Simulation summary

crystal & symmetry & system & theory & volume [Å³/atom] & lab value \\
\hline
triclinic Si$_{5}$Ge$_{7}$N$_{16}$ & P1, #1 & - & r2SCAN & 11.5 & - \\
monoclinic Ti$_{2}$PtPdSi$_{4}$ & Pm, #6 & uniaxial [010] strain of -2% & r2SCAN & 14.7 & - \\
tetragonal RuCoAl$_{2}$ & P4/mmm, #123 & -2.4% (001) biaxial strain & PBEsol & 12.0 & - \\
tetragonal SrPbRu$_{2}$O$_{6}$ & I$\bar{4}$2m, #121 & -1% (110) biaxial strain & MACE-MPA-0 (machine-learned potential) & 12.6 & - \\
tetragonal SrPbTi$_{2}$O$_{6}$ & P4/mmm, #123 & - & optB88-vdW & 12.3 & - \\
monoclinic YInGa$_{4}$Al$_{2}$N$_{8}$ & Pm, #6 & uniaxial [100] strain of +1.2% & PBEsol & 12.4 & - \\
monoclinic TiHf$_{2}$TaO$_{8}$ & P2, #3 & - & PBEsol & 13.1 & - \\
tetragonal HfZrSi$_{2}$O$_{8}$ & I$\bar{4}$m2, #119 & at p = 3 GPa & PBEsol & 10.7 & - \\
RbLaAsCl & R3m & +0.5% biaxial strain in the (0001) plane & PBE+D3(BJ) & 33.6 & - \\
α-Ta & - & -1% (001) biaxial strain & PBEsol & 17.5 & unstrained Ta (Im-3m): volume 18.01 Å³/atom (diffraction) \\
orthorhombic CsLuTi$_{2}$O$_{6}$ & Amm2, #38 & - & SevenNet-l3i5 (machine-learned potential) & 13.4 & - \\
orthorhombic W$_{2}$MoS$_{6}$O$_{3}$ & Cmmm, #65 & at p = 2 GPa & PBE & 22.7 & - \\
orthorhombic PtPdGe$_{2}$ & Pmc2$_{1}$, #26 & - & optB88-vdW & 17.0 & - \\
monoclinic CdZnTe$_{2}$ & Cm, #8 & - & MACE-MPA-0+D3(BJ) (machine-learned potential) & 31.8 & - \\
γ-Y$_{2}$Si$_{2}$O$_{7}$ & P2$_{1}$/c, #14 & - & SevenNet-0 (machine-learned potential) & 13.3 & Y2Si2O7 (C2/m): volume 12.92 Å³/atom (280 K, diffraction) \\
monoclinic Ta$_{4}$NbCr$_{3}$C$_{4}$ & Pm, #6 & - & PBEsol & 12.1 & - \\
orthorhombic LiMg$_{14}$Ti & Amm2, #38 & - & PBEsol & 21.7 & - \\
rhombohedral KNbO$_{3}$ & R$\bar{3}$, #148 & - & r2SCAN+D3(BJ)-ATM & 15.0 & KNbO3 (P4mm): volume 12.98 Å³/atom (diffraction) \\
Pt2Mo-type VNi$_{2}$ & - & - & PBEsol & 11.0 & volume 11.57 Å³/atom (diffraction) \\
WTaCN & Pm & - & r2SCAN & 10.7 & - \\
trigonal HfTi$_{4}$S$_{3}$Se$_{7}$ & P3m1, #156 & -2.4% (0001) biaxial strain & r2SCAN+D3(BJ) & 20.9 & - \\
orthorhombic SrTiO$_{3}$ & Amm2, #38 & - & PBEsol & 11.8 & SrTiO3 (Pm-3m): volume 11.91 Å³/atom (diffraction) \\
tetragonal PtPd$_{2}$ & I4/mmm, #139 & - & PBE & 15.4 & - \\
orthorhombic AuCuSn$_{2}$ & Pnnm, #58 & +3% (100) biaxial strain & PET-OMat-S (machine-learned potential) & 22.6 & - \\